With r2SCAN+SOC, we obtain for Au4 In2 La5 Y1 (space group I4mm) (remark: doubtful: the average over energy may be far from the value at the Fermi level itself, and can even change the other way) a density of electronic states g(E) within roughly 0.4 eV on either side of the Fermi level of 0.771 states/eV per atom.
With r2SCAN+D3(BJ), we obtain for S3 Se2 Te1 Ti3 (space group Cm) a density of electronic states g(E) within roughly 0.4 eV on either side of the Fermi level of 0.338 states/eV per atom and a highest zone-center phonon frequency of the computed cell of 373.4 1/cm.
Calculations on Cd5 Ni4 Pd2 Zn1 (space group I4/mmm) (at 4.5 gigapascals) with r2SCAN yield a density of electronic states g(E) within roughly 0.4 eV on either side of the Fermi level of 0.380 states/eV per atom.
Calculations on Ag1 Cd3 Nb3 Ta3 (space group Amm2) with HSE06 yield a density of electronic states g(E) within roughly 0.4 eV on either side of the Fermi level of 0.432 states/eV per atom and an alloy formation enthalpy from the Amm2 parent compounds Ta$_6$Cd$_3$Ag and Nb$_6$Cd$_3$Ag of 2.024 meV per atom.
Calculations on Ni6 Sc4 Ti1 V1 (space group C2/m) (at 15 gigapascals) with vdW-DF-C09 yield a density of electronic states g(E) within roughly 0.4 eV on either side of the Fermi level of 0.872 states/eV per atom.
With AM05, we obtain for Hf1 Ir2 Mg1 (space group Immm) a density of electronic states g(E) within roughly 0.4 eV on either side of the Fermi level of 0.227 states/eV per atom.
Calculations on Ca1 Ge1 Si1 Zn2 (space group Cmcm) with r2SCAN+SOC yield a density of electronic states g(E) within roughly 0.4 eV on either side of the Fermi level of 0.211 states/eV per atom.
Calculations on Nb1 V3 W4 Zr4 (space group P2/m) with r2SCAN+SOC yield a density of electronic states g(E) within roughly 0.4 eV on either side of the Fermi level of 1.110 states/eV per atom.
Calculations on C4 Ca3 Fe4 La1 (space group I4mm) with HISS yield a density of electronic states g(E) within roughly 0.4 eV on either side of the Fermi level of 0.317 states/eV per atom.
With r2SCAN+D3(BJ), we obtain for Mo2 S6 Se2 V1 W1 (space group P1) a density of electronic states g(E) within roughly 0.4 eV on either side of the Fermi level of 0.332 states/eV per atom, a highest zone-center phonon frequency of the computed cell of 419.6 1/cm and an alloy formation enthalpy from the Cm parent compounds WMoS$_3$Se and VMoS$_3$Se of 0.120 meV per atom.
Calculations on Ge1 Ru2 Si7 W2 (space group P4mm) with PBEsol yield a density of electronic states g(E) within roughly 0.4 eV on either side of the Fermi level of 0.414 states/eV per atom, a spin polarization near the Fermi level of -6.43 %, a shear modulus (VRH average) of 120.5 GPa, a VRH-averaged elastic modulus E of 305.0 GPa, a stiffness matrix element C11 of 308.0 GPa and a stiffness matrix element C12 of 197.2 GPa.
Calculations on Cr1 Nb3 V2 (space group Cmmm) with r2SCAN yield a density of electronic states g(E) within roughly 0.4 eV on either side of the Fermi level of 1.330 states/eV per atom and a highest zone-center phonon frequency of the computed cell of 265.6 1/cm.
Calculations on Al2 Ga1 Mo1 Sc2 (space group C2/m) with r2SCAN-L yield a density of electronic states g(E) within roughly 0.4 eV on either side of the Fermi level of 0.701 states/eV per atom and an alloy formation enthalpy from the R$\bar{3}$m parent compounds Sc$_2$MoAl$_3$ and Sc$_2$MoGa$_3$ of -5.708 meV per atom.
Calculations on Ge7 Si1 Zr4 (space group Cm) with PBEsol yield a density of electronic states g(E) within roughly 0.4 eV on either side of the Fermi level of 0.311 states/eV per atom, a shear modulus (VRH average) of 82.80 GPa, a VRH-averaged elastic modulus E of 202.4 GPa, a highest zone-center phonon frequency of the computed cell of 280.6 1/cm, an alloy formation enthalpy from the Cmcm parent compounds ZrSi$_2$ and ZrGe$_2$ of 6.288 meV per atom and a Poisson's ratio from the Hill-averaged bulk and shear moduli of 0.222.
With rVV10, we obtain for Nb1 Pt3 S8 (space group P$\bar{3}$m1) a density of electronic states g(E) within roughly 0.4 eV on either side of the Fermi level of 0.352 states/eV per atom, a shear modulus (VRH average) of 22.96 GPa, a VRH-averaged elastic modulus E of 59.26 GPa, a stiffness matrix element C11 of 135.3 GPa, a stiffness matrix element C12 of 59.38 GPa and a stiffness matrix element C13 of 26.53 GPa.
With HSEsol, we obtain for Cu1 Mn2 Pt3 (space group P4/mmm) a density of electronic states g(E) within roughly 0.4 eV on either side of the Fermi level of 0.291 states/eV per atom and a max. atomic spin moment m$_s$ of 4.330 μB.
Calculations on Ti4ZnCoN2 (space group Amm2) with OFR2 yield a density of electronic states g(E) within roughly 0.4 eV on either side of the Fermi level of 0.628 states/eV per atom.
With PBEsol, we obtain for Pb1 Pt3 Sn2 (space group R32) a density of electronic states g(E) within roughly 0.4 eV on either side of the Fermi level of 0.402 states/eV per atom, a highest zone-center phonon frequency of the computed cell of 185.2 1/cm and an alloy formation enthalpy from the P63/mmc parent compounds PtSn and PtPb of 4.701 meV per atom.
With r2SCAN, we obtain for Al3 Ge4 La4 Pt1 (space group C2) a density of electronic states g(E) within roughly 0.4 eV on either side of the Fermi level of 0.423 states/eV per atom, a highest zone-center phonon frequency of the computed cell of 347.6 1/cm and an alloy formation enthalpy from the I41md parent compounds LaAlGe and LaPtGe of 5.933 meV per atom.
With HSE06, we obtain for Ca1 La1 Pr1 Zn1 (space group I4/mmm) a density of electronic states g(E) within roughly 0.4 eV on either side of the Fermi level of 0.776 states/eV per atom, a spin polarization near the Fermi level of 14.94 % and a max. atomic spin moment m$_s$ of 2.070 μB.
With HSE06, we obtain for Ta3VGa4 (space group Cm) a density of electronic states g(E) within roughly 0.4 eV on either side of the Fermi level of 0.258 states/eV per atom.
With OFR2, we obtain for Al1 Sn1 Ta2 V2 (space group C2/m) a density of electronic states g(E) within roughly 0.4 eV on either side of the Fermi level of 0.784 states/eV per atom.
With HSE12, we obtain for Ca1 Ga2 Zn2 (space group Fmmm) a density of electronic states g(E) within roughly 0.4 eV on either side of the Fermi level of 0.283 states/eV per atom.
Calculations on SrAgCuSi2 (space group F222) with HSE12s yield a density of electronic states g(E) within roughly 0.4 eV on either side of the Fermi level of 0.271 states/eV per atom.
Calculations on NbWRu6Si4 (space group I4/mmm) with vdW-DF-C09 yield a density of electronic states g(E) within roughly 0.4 eV on either side of the Fermi level of 0.499 states/eV per atom.
With PBEsol, we obtain for C1 Ga1 Mn3 (space group Pm$\bar{3}$m) a density of electronic states g(E) within roughly 0.4 eV on either side of the Fermi level of 0.880 states/eV per atom, a spin polarization near the Fermi level of -26.12 %, a highest zone-center phonon frequency of the computed cell of 753.6 1/cm and a max. atomic spin moment m$_s$ of 1.202 μB. As measured, it has an ordered moment of 1.54 μB (powder, for Mn, 150 K, neutron diffraction).
Calculations on Ag1 Y6 Zn1 (space group I4/mmm) with LDA yield a density of electronic states g(E) within roughly 0.4 eV on either side of the Fermi level of 1.377 states/eV per atom.
With WC, we obtain for cobalt digermanide (space group Cmce) (+1.5% biaxial (001) strain at constant perpendicular cell length) a density of electronic states g(E) within roughly 0.4 eV on either side of the Fermi level of 0.490 states/eV per atom.
Calculations on Cr2 Hf2 N6 Nb1 Ti1 (space group C2) with LAK yield a density of electronic states g(E) within roughly 0.4 eV on either side of the Fermi level of 0.334 states/eV per atom, a spin polarization near the Fermi level of 19.48 % and a max. atomic spin moment m$_s$ of 2.933 μB.
Calculations on Lu1 Nb1 Se4 (space group C2/c) with N12 yield a density of electronic states g(E) within roughly 0.4 eV on either side of the Fermi level of 0.178 states/eV per atom.
With r2SCAN+SOC, we obtain for ZrTaAlC (space group Cm) a density of electronic states g(E) within roughly 0.4 eV on either side of the Fermi level of 0.329 states/eV per atom and an alloy formation enthalpy from the R3m parent compounds Zr$_2$AlC and Ta$_2$AlC of 6.298 meV per atom.
With HSE06, we obtain for C1 Pb3 (space group P3m1) a density of electronic states g(E) within roughly 0.4 eV on either side of the Fermi level of 0.329 states/eV per atom.